PtF4 [#43] | RPBE//rev-vdW-DF2 (remark: not checked against measurements; has imaginary modes) | formation energy from the elements -1.15 eV per atom [observed: formation enthalpy = -681.2 kJ/mol, or -1.412 eV per atom (at 298 K, by solution calorimetry)]
A15 V3Si [Pm-3n] | RPBE//rev-vdW-DF2 | formation energy from the elements -0.45 eV per atom [observed: formation enthalpy = -0.481 eV per atom]
PdF4 [Fdd2] | r²SCAN+rVV10//rev-vdW-DF2 (remark: not checked against measurements; counts from a falsely ferromagnetic state of an element) | formation energy from the elements -1.39 eV per atom
WOI3 [#58] | r²SCAN+rVV10//rev-vdW-DF2 (remark: not checked against measurements; open d shells are described poorly without a U) | formation energy from the elements (from solid W and O₂ gas and I₂ gas) -1.01 eV per atom